HfZr2N2 [Immm, no. 71] by r²SCAN → density of electronic states g(E) within roughly 0.2 eV on either side of the Fermi level 0.461 states/eV per atom, unscreened plasma energy averaged over polarisation directions 4.150 eV, directionally averaged resistivity–mean free path product 14.54 10⁻¹⁶ Ω m²
Cu5Ag [P-6m2] by PET-OMAD-S (machine-learned potential) → shear modulus (VRH average) 47.71 GPa, E_VRH 129.1 GPa, elastic stiffness constant C11 218.3 GPa, elastic stiffness constant C12 133.9 GPa, elastic stiffness constant C13 92.24 GPa, elastic stiffness constant C33 243.4 GPa
ordered NaAl0.5In0.5H4 [Amm2, no. 38] by r2SCAN+D3(BJ)-ATM (remark: doubtful) → hole effective mass (harmonic mean over directions) 1.486 m_e
L12 TiPt3 by MGGAC → density of electronic states g(E) within roughly 0.2 eV on either side of the Fermi level 0.329 states/eV per atom, Fermi velocity averaged over the Fermi surface 2.897 10⁵ m/s
NaIn3As2Te2 [P-4m2, no. 115] by r²SCAN → E_form -0.6 eV atom⁻¹
ordered Ba0.5Ca0.5AgSn [C2, no. 5] by MACE-MPA-0 (machine-learned potential) → atomic volume 28 Å³ per atom
Ti3Sn [Pm-3m], -0.5% uniaxial strain along [111] by r²SCAN (remark: without LO-TO splitting) → top zone-centre optical mode 252 1/cm
ferroelectric orthorhombic ZrO2 by DD-r2SCANH → calculated minimum vertical band gap 6.308 eV; vs lab value: ZrO2 (monoclinic, P21/c): smallest direct gap 5.3 eV (electron energy loss spectroscopy)
Au2AsPO8 [C2, no. 5], +3.6% uniaxial strain along [010], other dimensions held by PBEsol → low-frequency dielectric constant 6
LaRhAs [P6_3/mmc, no. 194] by PBEsol+DMFT → largest local d moment surviving at long times in the paramagnet 0.098 μ_B, instantaneous d-shell moment (maximum over sites) 1.182 μ_B, quasiparticle mass enhancement 1.100
Hf3RuZn2 [P4/mmm, no. 123] by PET-OMAD-S (machine-learned potential) → minimum optical phonon frequency ω_min at the Γ point (imaginary modes negative) 71.40 1/cm
WAlS4 [P21/c] by PBEsol → D_calc 5.296 g/cm^3, ⟨d_NN⟩ 2.353 angstrom, lattice constant a 6.821 angstrom, unit-cell parameter b 5.182 angstrom, lattice parameter c 6.845 angstrom, angle β between the conventional lattice vectors a and c 118.5 deg
ReTiB2 [Amm2, no. 38] by LDA → density of electronic states g(E) within roughly 0.2 eV on either side of the Fermi level 0.431 states/eV per atom, Fermi velocity averaged over the Fermi surface 4.619 10⁵ m/s
Cd3SnSeTe3 [R3m, no. 160], on the lattice of Cd3ZnSeTe3 by PET-OMAD-S (machine-learned potential) → minimum optical phonon frequency ω_min at the Γ point (imaginary modes negative) -29.26 1/cm
Zn3Ag [Cmmm, no. 65] by PBEsol (remark: without LO-TO splitting) → top zone-centre optical mode 202 1/cm
Sn3PtS6Se2 [P3m1, no. 156], +2.4% uniaxial strain along [11-20], other dimensions held by r2SCAN+D3(BJ) (remark: without LO-TO splitting) → top zone-centre optical mode 351 1/cm